Computed values

[GGA-PBE] AuCu3-type ScIn₃ in No. 221, -3.6% strain along [111], no Poisson relaxation: electronic DOS in a window of about ±0.2 eV centered on the Fermi energy = 0.481 states/eV per atom
[r2SCAN+SOC] RuPt in No. 187, (112̄0) plane strained biaxially by +3%: electronic DOS in a window of about ±0.2 eV centered on the Fermi energy = 1.426 states/eV per atom, average band velocity magnitude at E_F = 3.354 10⁵ m/s
[LDA] AgAu₂ in No. 71, (001) plane strained biaxially by -4.5%, remaining dimensions unchanged: electronic DOS in a window of about ±0.2 eV centered on the Fermi energy = 0.246 states/eV per atom, average band velocity magnitude at E_F = 12.84 10⁵ m/s, E_strained − E_unstrained = 89.57 meV/atom, mean in-plane normal stress in the tension-positive convention = -21.98 GPa
[GGA-PBEsol] La3Ag3Si2Ge in P-6, +0.5% biaxial strain in the (0001) plane (remark: doubtful): electronic DOS in a window of about ±0.2 eV centered on the Fermi energy = 0.182 states/eV per atom
[GGA-PBEsol] ordered Hf₀.₂Ti₀.₈N in No. 166: electronic DOS in a window of about ±0.2 eV centered on the Fermi energy = 0.417 states/eV per atom
[optB88-vdW] Ta₂NbW₂C₅ in No. 12: electronic DOS in a window of about ±0.2 eV centered on the Fermi energy = 0.410 states/eV per atom
[LDA] AuInClBr in No. 38 (remark: doubtful): electronic DOS in a window of about ±0.2 eV centered on the Fermi energy = 0.050 states/eV per atom
[PW91] IrCu3 in Cmmm, on the lattice of CoCu3: electronic DOS in a window of about ±0.2 eV centered on the Fermi energy = 0.621 states/eV per atom, average band velocity magnitude at E_F = 4.141 10⁵ m/s
[LDA] Fe2Co3Ag3 in P4mm: electronic DOS in a window of about ±0.2 eV centered on the Fermi energy = 0.789 states/eV per atom, electron spin polarization in an energy window around E_F = -55.82 %, largest local spin magnetic moment μ_spin = 2.786 μ_B
[LDA] L10 NiFe, +3% strain along [001], no Poisson relaxation: electronic DOS in a window of about ±0.2 eV centered on the Fermi energy = 0.737 states/eV per atom, average band velocity magnitude at E_F = 3.973 10⁵ m/s, electron spin polarization in an energy window around E_F = -14.15 %, largest local spin magnetic moment μ_spin = 2.322 μ_B, E_strained − E_unstrained = 9.328 meV/atom, uniaxial normal stress (compression negative) = 10.37 GPa [experimental value: unstrained NiFe (alloy, Fm-3m): ordered moment 2.6 μB (for Fe, neutron diffuse scattering)]
[SCAN] LiTiAg2 in Fm-3m: electronic DOS in a window of about ±0.2 eV centered on the Fermi energy = 0.893 states/eV per atom, average band velocity magnitude at E_F = 3.421 10⁵ m/s
[LDA] rutile chromium(IV) oxide in No. 136: electronic DOS in a window of about ±0.2 eV centered on the Fermi energy = 0.257 states/eV per atom, electron spin polarization in an energy window around E_F = 99.12 %, largest local spin magnetic moment μ_spin = 1.950 μ_B
[LDA] TaGa2 in P6/mmm: electronic DOS in a window of about ±0.2 eV centered on the Fermi energy = 0.476 states/eV per atom, average band velocity magnitude at E_F = 4.770 10⁵ m/s
[rSCAN] TiReS4, sheet, +1.5% biaxial strain in its plane: electronic DOS in a window of about ±0.2 eV centered on the Fermi energy = 0.243 states/eV per atom
[GGA-PBEsol] TaInS₂ in No. 194: electronic DOS in a window of about ±0.2 eV centered on the Fermi energy = 0.401 states/eV per atom
[GGA-PBE] Ta₂Nb₂C₂TeS in No. 25, +1% uniaxial strain parallel to [010]: electronic DOS in a window of about ±0.2 eV centered on the Fermi energy = 0.347 states/eV per atom, E_strained − E_unstrained = 1.084 meV/atom, uniaxial normal stress (compression negative) = 2.708 GPa